DFT results

crystal & space group & system & experiment & functional & remark & result \\
\hline
MnCr$_{2}$Sb$_{3}$ & P$\bar{3}$m1 & - & - & DFT-PBEsol & - & lattice parameter a 3.965 Å; c 16.82 Å; density 7.602 g/cc; average nearest-neighbor distance ⟨d$_{NN}$⟩ 2.680 Å; min. Sb–1NN distance 2.668 Å; d$_{max}$ from Sb to its first coordination shell 2.700 Å \\
TiZrHf$_{2}$O$_{8}$ & P$\bar{4}$2m & (001)-plane biaxial strain: +1.5%, cell clamped out of plane & - & DFT-HSE06 & - & calculated minimum direct band gap 5.144 eV \\
SnSi$_{3}$Ge$_{4}$ & Pmm2 & (001)-plane biaxial strain: +2%, cell clamped out of plane & - & DFT-PBE & - & elastic strain energy 8.544 meV per atom; average in-plane stress (σ$_{xx}$ + σ$_{yy}$)/2 (tensile > 0) 2.816 GPa \\
GaIn$_{3}$PSb$_{3}$ & Pmm2 & - & - & DFT-PBEsol & - & d$_{max}$ from P to its first coordination shell 2.606 Å \\
ZrNi4Zn & F-43m & +0.8% uniaxial strain along [001] & - & DFT-PBEsol & - & density 8.694 g/cc; average nearest-neighbor distance ⟨d$_{NN}$⟩ 2.480 Å; min. Zr–1NN distance 2.768 Å; d$_{max}$ from Zr to its first coordination shell 2.896 Å; average lateral strain -0.265 % \\
rock-salt titanium mononitride & Fm$\bar{3}$m & - & - & r2SCAN+SOC & - & average DOS within approximately ±0.2 eV of the Fermi level 0.411 states/eV per atom; mean carrier speed at the Fermi energy 7.233 10⁵ m/s \\
FeBaO$_{3}$ & P6$_{3}$/mmc & - & - & DFT-PBEsol & - & average DOS within approximately ±0.2 eV of the Fermi level 0.303 states/eV per atom; degree of spin polarisation around E$_{F}$ -99.98 %; largest atomic spin magnetic moment 1.673 μB \\
NiCoPd$_{2}$ & P$\bar{6}$m2 & - & - & SevenNet-0 (machine-learned potential) & - & K$_{0}$ 156 GPa \\
Ga$_{2}$InP$_{3}$ & R3 & - & - & DFT-PBEsol & - & density 4.416 g/cc; average nearest-neighbor distance ⟨d$_{NN}$⟩ 2.382 Å; lattice parameter a 6.816 Å; c 19.47 Å; mean P-site bond distance (CN = 4) 2.420 Å \\
indium(II) telluride-I & - & external pressure of 6 GPa & InTe (Fm-3m) at ambient pressure: volume = 29.22 Å³/atom (diffraction) & SevenNet-l3i5 (machine-learned potential) & - & average volume per atom 27.6 Å³/atom \\
Ir4GeSi & P-6m2 & - & - & PET-OMat-S (machine-learned potential) & - & minimum optical phonon frequency ω$_{min}$ at the Γ point (imaginary modes negative) -117.2 cm-1 \\
Mg$_{4}$CaSrSb$_{4}$ & P2/m & - & - & DFT-HSE06 & - & calculated minimum direct band gap 1.414 eV \\
Sn$_{3}$Ga$_{3}$Au$_{2}$Ir$_{2}$ & Pm & - & - & DFT (LDA) & - & formation energy from the elements -0.22 eV atom⁻¹ \\
ZnRuP2 & R3m & +0.8% biaxial strain in the (0001) plane & - & PET-OMat-S (machine-learned potential) & - & average volume per atom 19.2 Å³/atom \\
Zr$_{2}$Ca$_{3}$S$_{4}$Te$_{3}$ & I4mm & - & - & DFT-PBE & - & calculated energy band gap 0.00 eV \\
Ni$_{2}$Ga$_{3}$ & P$\bar{3}$m1 & - & - & DFT-r2SCAN & doubtful: it includes the strain energy of another functional's geometry & formation energy from the elements -0.43 eV atom⁻¹ \\
Pb$_{2}$AlPd$_{3}$Br$_{2}$ & Imm2 & external pressure of 4.5 GPa & - & DFT (LDA) & - & calculated energy band gap 0.00 eV \\
Zn$_{6}$MgO$_{7}$ & C2/m & fixed CdZn$_{6}$O$_{7}$ cell & - & DFT-PBE & - & average nearest-neighbor distance ⟨d$_{NN}$⟩ 2.189 Å; mean Mg-site bond distance (CN = 6) 2.180 Å \\
Mo$_{5}$W$_{2}$N$_{7}$ & P$\bar{6}$m2 & +3% biaxial strain parallel to (0001) & - & PET-MAD-S 1.6 (machine-learned potential) & - & elastic strain energy 27.61 meV per atom; average in-plane stress (σ$_{xx}$ + σ$_{yy}$)/2 (tensile > 0) 14.37 GPa \\
WMo2Si6 & C222 & -2.4% uniaxial strain along [001] & - & DFT-r2SCAN & - & d$_{max}$ from Si to its first coordination shell 2.700 Å; average lateral strain 0.658 % \\
MoTiBa$_{2}$S$_{6}$ & P$\bar{3}$m1 & - & - & DFT (LDA) & - & net magnetic moment μ 0.00 Bohr magnetons per atom \\
MnK$_{2}$PI & Ima2 & - & - & MACE-MPA-0 (machine-learned potential) & not the ground state & Hill shear modulus 6.04 GPa; E$_{Hill}$ 16.33 GPa; Hill-averaged Poisson ratio 0.351; v$_{L}$ (polycrystal) 3.009 km/s; transverse wave speed c$_{T}$ in a polycrystalline solid 1.441 km/s; θ$_{D}$^el 150.1 K \\
V$_{6}$O$_{7}$F$_{5}$ & Amm2 & Amm2 chemical order, 43% hetero-pairs & - & WC & doubtful: it includes the strain energy of another functional's geometry & relative energy taking the Amm2 atomic ordering with 62% unlike-species pairs as zero -53.70 meV per atom \\
Ga2S2Se & Imm2 & +2.4% biaxial strain in the (100) plane, other dimensions held & - & DFT-PBE & - & average nearest-neighbor distance ⟨d$_{NN}$⟩ 2.375 Å; min. Ga–1NN distance 2.374 Å; d$_{max}$ from Ga to its first coordination shell 2.386 Å \\